First-principles data

| formula | symmetry | system | method | volume per atom [Å^3/atom] | experiment |
|---|---|---|---|---|---|
| C6H11NSe5 | P1 | pressurized to 6 GPa | rVV10 | 10 | - |
| GaNiPtCu | P4/nmm | - | MACE-MPA-0 (machine-learned potential) | 13 | - |
| NiBaS3 | P63/mmc | - | HISS | 21 | - |
| ScLu3Sb4 | Pm-3m | - | DFT-PBEsol | 26 | - |
| TaNbRu2Ni4 | Pmm2 | - | DFT-r2SCAN | 13 | - |
| Ca2GeO4 | I4/mmm | pressurized to 16 GPa | DFT-r2SCAN | 11 | Ca2GeO4 (Pnma) at ambient pressure: volume = 14.46 Å³/atom (295 K, diffraction) |
| Ir6Mn3CrNb2 | C2/m | - | PET-OMat-S (machine-learned potential) | 14 | - |
| In2ZnSiO4 | C2/m | +1.5% biaxial strain in the (001) plane | DFT-r2SCAN | 12 | - |
| NbAs | I41md | - | PET-OMat-S (machine-learned potential) | 18 | volume = 17.39 Å³/atom (diffraction) |
| Ag2Ni5Zr | I4/mmm | - | DFT-r2SCAN | 13 | - |
| BaSrMgGa2P4 | Cm | - | DFT-PBEsol | 22 | - |
| Al4NP2Sb | Pmm2 | - | DFT-r2SCAN | 19 | - |
| Mn2SrN3 | Cmcm | - | PET-OMat-S (machine-learned potential) | 14 | - |
| ZrV2N | P4/nmm | - | DFT-r2SCAN | 13 | - |
| C6H3F5O3Se | P-1 | - | HSE06+D3(BJ) | 12 | - |
| Au4InSb3 | Cmmm | -0.75% biaxial strain in the (010) plane | DFT-r2SCAN | 23 | - |